* rhombohedral PtKCsCl₃Br₃ in R3m, (11-20) slab, 11.2-Å-thick slab: PBEsol ionization energy 6.49 eV
* wurtzite-derived magnesium germanium nitride, (100) slab, 13.7-Å-thick slab: r²SCAN ionization energy 5.04 eV
* rutile hafnium(IV) oxide in P4₂/mnm, (001) slab, 8.1-Å-thick slab: HSE06@PBE ionization energy 6.48 eV
* trigonal Hg₂MgS₃ in P3m1, (11-20) slab, 4.1-Å-thick slab: r²SCAN ionization energy 6.14 eV
* orthorhombic In₃PAsSb in Imm2, (100) slab, 4.4-Å-thick slab: PBE ionization energy 4.78 eV
* ZrSSe, sheet: RPBE (remark: doubtful) ionization energy 5.76 eV
* orthorhombic AlIn₂N₃ in Cmc2₁, (100) slab, 10.2-Å-thick slab: PBEsol ionization energy 5.28 eV
* beta-mercury(II) sulfide in F-43m, (110) slab, 22.9-Å-thick slab: HSE06 ionization energy 6.07 eV; vs expt.: HgS (phase not stated): ionisation energy 5.9 eV (photoelectric threshold)
* wurtzite magnesium monoxide, (11-20) slab, 6.6-Å-thick slab: vdW-DF-C09 ionization energy 5.48 eV; vs expt.: MgO (Fm-3m): ionisation energy 9.1 eV (UPS)
* diamond cubic elemental silicon, (110) slab, H-terminated 17.4 Å slab: r²SCAN ionization energy 4.80 eV
* CaPbB4C4 in I422, (100) surface, 8.1 Å film: PBE ionization energy 4.51 eV
* zinc-blende GaSb in F-43m, (110) surface, 12.8 Å film: HSE06@PBE ionization energy 4.72 eV; vs expt.: ionisation energy 4.79 eV (single crystal, (110) face, 1x1 surface)
* tetragonal Si₃GeSn₂ in I-4m2, (100) slab, H-terminated 4.1 Å slab: PBEsol ionization energy 4.84 eV
* hexagonal titanium(IV) oxide in P6₂22, (10-11) slab, 3.9-Å-thick slab: HSE06 ionization energy 8.51 eV; vs expt.: TiO2 (phase not stated): ionisation energy 7.3 eV
* trigonal SnGe₅ in P3m1, (11-20) slab, H-terminated 6.3 Å slab: PBE ionization energy 4.67 eV
* Bi₃SbTe₆, neutral antimony antisite on the bismuth site (Sb_Bi) (site 2 of 3) in a sheet, 20-atom supercell: PBEsol ionization energy 5.32 eV
* orthorhombic ordered LiBiSe₁.₅S₀.₅ in Imm2, (100) slab, 14.0-Å-thick slab: PBE ionization energy 4.79 eV
* orthorhombic Sr₃As₄ in Fdd2, (010) slab, 13.3-Å-thick slab: PBEsol ionization energy 3.41 eV
* tetragonal SnMgP₂ in I-42d, (110) slab, 6.3-Å-thick slab: HSE06@PBE ionization energy 5.82 eV
* zincblende cadmium(II) telluride, (110) slab, 18.4-Å-thick slab: r²SCAN ionization energy 5.48 eV; vs expt.: ionisation energy 5.8 eV ((110) face)
* 2H-CuInO2 in P63/mmc, (11-20) surface, 5.0 Å film: PBE+D4 ionization energy 4.50 eV
* monoclinic yttrium orthotantalate in P2₁, (100) slab, 5.1-Å-thick slab: HSE06@PBE ionization energy 7.91 eV
* trigonal Hf₃SeS₅ in P31m, freestanding sheet, 1 monolayer: PBE+D3(BJ) ionization energy 6.16 eV
* β-gallium sesquioxide, (110) slab, 9.0-Å-thick slab: PBE (remark: doubtful: the cells may differ in a second way, such as a distortion that only some of them made, so their differences needn't come from the stated change) ionization energy 6.85 eV